At the GFN1-xTB (tight binding) level, rhombohedral GaB₄N₅ (R3m, #160) ((10-10) biaxial strain, ε = -1%) shows a hole conductivity effective mass (directional harmonic mean) of 2.852 m0, an E(ε) − E(0) of 3.054 meV atom⁻¹ and a mean in-plane normal stress in the tension-positive convention of -7.141 GPa. According to PBE+D3(BJ), orthorhombic ordered MoSe₁.₅Te₀.₅ (Imm2, #44) ((010) biaxial strain, ε = -0.75%) has a length of lattice vector a of 3.308 Å, a lattice parameter b of 26.17 Å, a length of lattice vector c of 5.719 Å, a ρ of 7.465 g/cm³, an average nearest-neighbor distance of 2.555 Å and a smallest first-neighbour distance of selenium of 2.519 Å. According to PBE+D3(BJ), tetragonal ordered Li₃SeCl₀.₅I₀.₅ (P4/mmm, #123) has a minimum optical phonon frequency ω_min at the Γ point (imaginary modes negative) of -138.8 1/cm. According to PBE+D3(BJ), TaPtS2Se2 (P-3m1) has a length of lattice vector a of 3.511 Å, a length of lattice vector c of 11.05 Å, a ρ of 8.421 g/cm³, an average nearest-neighbor distance of 2.493 Å, a smallest first-neighbour distance of platinum of 2.380 Å and a longest Pt bond length in the first coordination shell of 2.380 Å. At the PBEsol level, In2GaTe2Se (P3m1) (-3% biaxial strain in the (0001) plane) shows an ε⊥ (normal to the (0001) plane) of 3.741 %. According to PBEsol, NaSb2 (Fd-3m) (remark: doubtful) has a density of states within about 0.2 eV of the Fermi energy of 0.782 states/eV per atom. According to PBE+U+D3(BJ), tetragonal Mg₅ZnO₆ (P4/mmm, #123) has a VRH shear modulus G of 117.7 GPa, an aggregate Young's modulus Y (VRH) of 284.2 GPa, a stiffness matrix element C11 of 329.0 GPa, a stiffness matrix element C12 of 59.02 GPa and a stiffness matrix element C13 of 97.08 GPa. At the PBE level, cubic ScSn₃Si₄ (Pm-3m, #221) ((001) biaxial strain, ε = +1.5%) shows an atomic volume of 22.8 Å3/atom. At the r2SCAN level, orthorhombic LaNiGa₂ (Cmmm, #65) shows a length of lattice vector a of 4.230 Å, a lattice parameter b of 17.58 Å, a length of lattice vector c of 4.240 Å, a ρ of 7.101 g/cm³, an average nearest-neighbor distance of 2.633 Å and a smallest first-neighbour distance of lanthanum of 3.225 Å. At the MACE-MPA-0 (machine-learned potential) level, rhombohedral ordered Zr₀.₅Hf₀.₅O₂ (R-3m, #166) shows a heat of formation of -3.55 eV per atom. At the LDA level, tetragonal Cs₂ZrBrI₅ (I4mm, #107) shows an atomic volume of 38.5 Å3/atom. According to optB88-vdW, monoclinic Ge₉Si₂C₅ (Pm, #6) (at a pressure of 4 GPa) has a density of states within about 0.4 eV of the Fermi energy of 0.248 states/eV per atom. At the MACE-MPA-0 (machine-learned potential) level, orthorhombic Fe₂Pt₃Ni₃ (Cmmm, #65) (at a pressure of 20 GPa) shows an atomic volume of 12.2 Å3/atom. At the PET-MAD-S 1.6 (machine-learned potential) level, rock-salt stannous telluride ((110) biaxial strain, ε = -1%) shows an E(ε) − E(0) of 1.402 meV atom⁻¹ and a mean in-plane normal stress in the tension-positive convention of -0.707 GPa. According to r2SCAN, NbSSe (R3m) (+0.8% biaxial strain in the (0001) plane) has a density of states within about 0.2 eV of the Fermi energy of 0.883 states/eV per atom and a Fermi-surface average of vF of 2.304 10⁵ m/s. At the PBEsol level, trigonal In₂NSb (P3m1, #156) shows a minimum optical phonon frequency ω_min at the Γ point (imaginary modes negative) of 33.35 1/cm. At the r2SCAN level, monoclinic CaVGeO₅ (C2/c, #15) shows a net magnetization of 0.12 μ_B/atom. According to PBE, tetragonal VZrC₂ (P4/mmm, #123) (in the HfZrC₂ lattice) has a computed band gap of 0.00 eV. At the WC level, rhombohedral Ta₂Zr₃Al (R32, #155) shows a computed band gap of 0.00 eV. At the PBE0@PBE level, Sr2ZrSnO6 (P4/mmm) shows a computed band gap of 4.71 eV. When TlBiS2 (R-3m) is measured, a = 4.15 Å (rhombohedral, hexagonal axes). According to r2SCAN, rhombohedral thallium bismuth disulfide (R-3m, #166) has a length of lattice vector a of 4.121 Å, a length of lattice vector c of 22.27 Å, a ρ of 7.261 g/cm³, an average nearest-neighbor distance of 2.937 Å, a smallest first-neighbour distance of sulfur of 2.848 Å and a longest S bond length in the first coordination shell of 3.205 Å. At the HSE06@PBE level, orthorhombic PAsO₄ (Pnma, #62) (-2.4% (001) biaxial strain, out-of-plane dimension fixed) shows a computed smallest direct gap of 6.261 eV. According to PBEsol, tetragonal PdZrP₂ (P4/nmm, #129) has a density of states within about 0.2 eV of the Fermi energy of 0.510 states/eV per atom. In the lab, SiO2 (P42/mnm) shows an optical gap of 8.75 eV (single crystal, 290 K, optical absorption threshold). According to HSE06@PBE, alpha-quartz SiO2 (P3221) has a computed smallest direct gap of 7.838 eV. At the SCAN level, tetragonal InAlO₃ (I4/mcm, #140) shows an atomic volume of 9.8 Å3/atom. According to r2SCAN, trigonal HfTiVN₃ (P3m1, #156) ((10-10) biaxial strain, ε = -0.8%) has a density of states within about 0.2 eV of the Fermi energy of 0.476 states/eV per atom, an E(ε) − E(0) of 2.466 meV atom⁻¹ and a mean in-plane normal stress in the tension-positive convention of -4.556 GPa. According to PBEsol, alpha-elemental chromium (at a pressure of 6 GPa) has a density of states within about 0.2 eV of the Fermi energy of 0.676 states/eV per atom, a Fermi-surface average of vF of 5.499 10⁵ m/s, an orientationally averaged unscreened plasma frequency of 7.455 eV and a directionally averaged resistivity–mean free path product of 5.633 10⁻¹⁶ Ω m². At the PBE+D3(BJ) level, orthorhombic Pb₂ZrGeO₆ (Amm2, #38) (Amm2 ordering, 50% unlike pairs) shows an atomic volume of 13.7 Å3/atom. As measured, unstrained EuGa4 (I4/mmm) has a volume of 20.94 Å³/atom (diffraction). According to PET-OMat-S (machine-learned potential), tetragonal EuGa₄ (I4/mmm, #139) ((001) biaxial strain, ε = +1.5%) has an atomic volume of 21.3 Å3/atom. At the PBE level, SrYIr4C4 (F222) (at 2 GPa) shows a density of states within about 0.2 eV of the Fermi energy of 0.427 states/eV per atom. According to PBEsol, hexagonal manganous sulfide (P6₃/mmc, #194) (at a pressure of 20 GPa) has a net magnetization of 0.00 μ_B/atom. According to PET-OMat-S (machine-learned potential), rhombohedral Cd₅Zn₂S₇ (R3m, #160) has a heat of formation of -0.67 eV per atom.